Zn3CdS3Se in P3m1, #156; PBE+D3(BJ) (remark: doubtful: it includes the strain energy of another functional's geometry); formation energy per atom: -0.75 eV atom⁻¹
Ni6Si2Ge in P-6; PET-OMat-S (machine-learned potential) (remark: without LO-TO splitting); highest optical phonon frequency at Γ: 391 cm^-1
hafnium ditelluride in Pa-3, #205; rSCAN; volume per atom: 29.8 A^3/atom
LiAuCsCl3 in Ama2, #40; PBE (remark: doubtful); hole effective mass (harmonic mean over directions): 1.077 mₑ
WC-type tungsten mononitride; r2SCAN (remark: doubtful: the k-mesh, or the interpolation on it, may be too coarse); electronic density of states near the Fermi level (within about 0.2 eV): 0.493 states/eV per atom
Sn2SeTe in R-3m, #166; PET-OMAD-S (machine-learned potential) (remark: without LO-TO splitting); highest optical phonon frequency at Γ: 129 cm^-1
VTiO4 in Pmn21, #31; SCAN; max. atomic spin moment ms: 0.932 μB
2H-tungsten ditelluride; GW (G₀W₀@PBE); theoretical E_gap: 1.08 eV [experiment: WTe2 (1T' monolayer, Pmn21): band gap 0.06 eV (monolayer, film, ARPES)]
Al7Hg6Ni6Pd7 in R-3, #148; PBE; volume per atom: 15.4 A^3/atom
CrWN2 in P-6m2, -0.5% biaxial strain in the (0001) plane; LDA; electronic density of states near the Fermi level (within about 0.2 eV): 0.781 states/eV per atom; mean Fermi velocity ⟨vF⟩: 3.499 10⁵ m/s; max. atomic spin moment ms: 0.001 μB
stannite-type CFTSe, +1% biaxial strain in the (001) plane; PBEsol; strain perpendicular to the (001) plane: -1.367 %
β-dimolybdenum nitride, +2% biaxial strain in the (110) plane, other dimensions held; PET-OMat-S (machine-learned potential); strain energy: 17.59 meV/atom; ⟨σ∥⟩ (tension positive): 11.10 GPa
Mo2SSe2Te in P21/m, #11; PW91; theoretical E_gap: 0.83 eV
cadmium iodide, free-standing 2D crystal; LDA; lowest q = 0 optical phonon frequency ν_opt (minus sign if imaginary): 56.09 cm^-1
Tl2ClI in Amm2, #38, -3% uniaxial strain along [100]; HSE06; theoretical E_gap: 2.23 eV
RuWTa2 in P4/mmm, #123, +1.5% uniaxial strain along [110]; PBEsol; lattice parameter along the a axis: 3.187 Å; cell parameter along the c axis: 6.338 Å; density ρ: 16.69 g/cm³; average nearest-neighbor distance ⟨dNN⟩: 2.733 Å; minimum first-shell coordination distance d_min of Ta: 2.732 Å; distance from tantalum to the furthest atom in its first coordination sphere: 2.778 Å
zinc silicon nitride in P3m1, #156, +1.5% biaxial strain in the (0001) plane; PBEsol; strain energy: 5.660 meV/atom; ⟨σ∥⟩ (tension positive): 5.538 GPa
GeSi3O8 in Immm; PBEsol; volume per atom: 8.2 A^3/atom
MoTiN2 in Cc, #9, +1.5% biaxial strain in the (100) plane; r2SCAN; distance from nitrogen to the furthest atom in its first coordination sphere: 2.245 Å; strain perpendicular to the (100) plane: -1.208 %
BiBaO2Cl in Cmcm, #63; PBE+D4; theoretical E_gap: 3.39 eV [experiment: band gap 3.71 eV (powder, UV-vis diffuse reflectance)]
wurtzite SiGe in P63mc; optB88-vdW; volume per atom: 22.2 A^3/atom
In6SSe2Te6, free-standing 2D crystal, on the lattice of Sb6SSe2Te6; r2SCAN (remark: doubtful); electron work function: 5.57 eV
Cu3TaAs2I2 in Cm; PBEsol; electronic density of states near the Fermi level (within about 0.4 eV): 0.283 states/eV per atom; configurational energy (Cmm2 ordering taken as zero): 56.90 meV/atom
KBiZr2O6 in C2/m; PBE; minimum first-shell coordination distance d_min of O: 1.904 Å; distance from oxygen to the furthest atom in its first coordination sphere: 2.109 Å
InGa3Se3S in P3m1, +2% biaxial strain in the (0001) plane, other dimensions held; PBEsol; CBM effective mass: 0.09 mₑ
S3MoO12 in R-3; PET-OMAD-S (machine-learned potential); elastic tensor component C44: 141.9 GPa; Poisson's ratio (Voigt–Reuss–Hill average): 0.081; polycrystalline P-wave velocity: 7.374 km/s; transverse acoustic velocity vT in polycrystalline form: 4.980 km/s; elastic-constant Debye temperature TD: 755.5 K
In5PS4Cl2 in Amm2, #38; PET-MAD-S 1.6 (machine-learned potential); formation energy per atom: -0.57 eV atom⁻¹
Sc3InN4 in C2/m, -2% biaxial strain in the (001) plane; PBE; CBM effective mass: 0.43 mₑ
octalithium plumbate in R-3, #148, +0.8% uniaxial strain along [0001]; WC; CBM effective mass: 0.62 mₑ
Mo in Im-3m, at 20 GPa; PBE; lattice parameter along the a axis: 3.089 Å; density ρ: 10.81 g/cm³; average nearest-neighbor distance ⟨dNN⟩: 2.675 Å; minimum first-shell coordination distance d_min of Mo: 2.675 Å; distance from molybdenum to the furthest atom in its first coordination sphere: 2.675 Å; volumetric change: -6.509 % [experiment: Mo (Im-3m) at ambient pressure: density 10220 kg/m³ (>99% pure); Mo (body-centred cubic, Im-3m) at ambient pressure: a = 3.147 Å]
β-mercury sulfide in F-43m, #216, on the lattice of CdS; PBEsol; average nearest-neighbor distance ⟨dNN⟩: 2.526 Å; average of the 4 shortest interatomic distances from the Hg site: 2.526 Å
Pt2GeSi in Pmc21; PBE; formation energy per atom: -0.55 eV atom⁻¹